Calculated properties

When AgCu2GaS4 (space group No. 31) is calculated with BLYP, the calculated band gap is 0.0 eV.
When Co2Pt7 (space group No. 162) is calculated with rMS-RPBEl, the calculated band gap is 0.0 eV.
When S (space group No. 154) (uniaxial ε_[0001] = +1.5%, ε_⊥ = 0) is calculated with RS-DDH, the calculated band gap is 3.6 eV. Experiment gives unstrained S (native sulfur, Fddd) a band gap of 2.6 eV (approximate).
We ran r²SCAN on BaPd3Ge (space group No. 107) and found that its calculated band gap is 0.0 eV.
When KCdCO3F (space group P-6m2) is calculated with HSE06@PBE, the calculated band gap is 3.8 eV. As measured, it has an optical gap of 5.11 eV (powder, diffuse reflectance).
When MgNi2O4 (space group No. 63) is calculated with GGA-PBEsol, the calculated band gap is 0.0 eV.
When ZnTiF6 (space group No. 148) is calculated with SCAN0, the calculated band gap is 7.5 eV.
We ran HISS on NiWSe4 (space group P2/c) (-0.75% uniaxial strain along [100]) and found that its calculated band gap is 0.0 eV.